First-principles data

Task: estimate the r2SCAN+rVV10 result for Cd<sub>6</sub>STe<sub>5</sub> [C222].
Answer: calculated energy band gap 1.10 eV

Q: What does DFT-HSE06 give for Rb3TlCl4 [I4/mmm] (+3% biaxial strain in the (100) plane, other dimensions held)?
A: The calculated energy band gap is 4.85 eV.

Task: estimate the DD-RSH-CAM result for BeSiN<sub>2</sub> [I-42d].
Answer: calculated energy band gap 7.41 eV

Q: What does PBEsol+DMFT give for PdPb<sub>2</sub> [I4/mcm]?
A: The calculated energy band gap is 0.00 eV.
Experimentally, PdPb2 (I4/mcm) has a band gap of 0 eV (C16, a metal, no gap).

Q: What does DFT (LDA) give for MgRuCoSi [F-43m] (in the unit cell of MgRuRhSi)?
A: The calculated energy band gap is 0.00 eV.

Q: What does r2SCAN+D4 give for TlSiS<sub>3</sub> [P-31m] ((0001) plane strained biaxially by +0.5%)?
A: The calculated energy band gap is 0.51 eV.

Task: estimate the LDA+SOC result for HfSnSe3Te [P3m1].
Answer: calculated energy band gap 0.00 eV

Task: estimate the DFT-HSE06 result for Nb<sub>3</sub>Pd [Pm-3n] (in the unit cell of V<sub>3</sub>Pd).
Answer: calculated energy band gap 0.00 eV

Task: estimate the DFT-HSE06 result for Nb<sub>3</sub>Mo [Immm].
Answer: calculated energy band gap 0.00 eV

Q: What does DFT-r2SCAN give for KLi<sub>4</sub>NBr<sub>2</sub> [R-3m]?
A: The calculated energy band gap is 1.56 eV.

Task: estimate the GW (G₀W₀@r2SCAN) result for Al<sub>4</sub>PAs<sub>3</sub> [Pmm2] (-4.5% [001] uniaxial strain, lateral dimensions fixed).
Answer: calculated energy band gap 1.90 eV

Q: What does HISS+SOC give for BiSb<sub>3</sub>STe<sub>5</sub> [Pm] (+2.4% [001] uniaxial strain, lateral dimensions fixed)?
A: The calculated energy band gap is 0.22 eV.

Task: estimate the GW (G₀W₀@HSE06) result for KCdTlCl<sub>6</sub> [P312].
Answer: calculated energy band gap 5.22 eV

Q: What does DD-RSH-CAM give for CdZrF<sub>6</sub> [Fm-3m]?
A: The calculated energy band gap is 12.68 eV.

Q: What does MS-PBEl give for Ca<sub>4</sub>MgS<sub>5</sub> [Immm]?
A: The calculated energy band gap is 3.10 eV.

Task: estimate the DFT-HSE06 result for Ba<sub>2</sub>CaS<sub>3</sub> [P-3m1].
Answer: calculated energy band gap 3.08 eV

Task: estimate the HSEsol result for Zr<sub>4</sub>GeC<sub>2</sub>S [P-6m2].
Answer: calculated energy band gap 0.00 eV

Task: estimate the DFT-HSE06 result for RhPdAs [F-43m] (in the unit cell of RhNiAs).
Answer: calculated energy band gap 0.00 eV

Q: What does DFT-r2SCAN give for YTaAl [P4/nmm]?
A: The calculated energy band gap is 0.00 eV.

Task: estimate the DFT-PBEsol result for BaSi<sub>6</sub>N<sub>8</sub>O [Imm2].
Answer: calculated energy band gap 4.25 eV

Q: What does DFT-r2SCAN give for MgSiO<sub>3</sub> [R3c] (under 4.5 GPa)?
A: The calculated energy band gap is 6.74 eV.
Experimentally, MgSiO3 (enstatite, Pbca) at ambient pressure has a band gap of 8.8 eV (300 K, normal-incidence specular reflectance).

Task: estimate the HSE12s result for Hf<sub>2</sub>SnN MAX phase.
Answer: calculated energy band gap 0.00 eV

Task: estimate the DFT-HSE06 result for wurtzite InAs [P63mc] (+1.6% uniaxial strain along [0001]).
Answer: calculated energy band gap 0.33 eV
Measurements on InAs (wurtzite, P63mc) find a band gap of 0.48 eV (nanostructure, 10 K, polarized photocurrent spectroscopy).

Task: estimate the DD-PBE0 result for LiZrPtIn [F-43m] ((001) plane strained biaxially by +1%).
Answer: calculated energy band gap 1.27 eV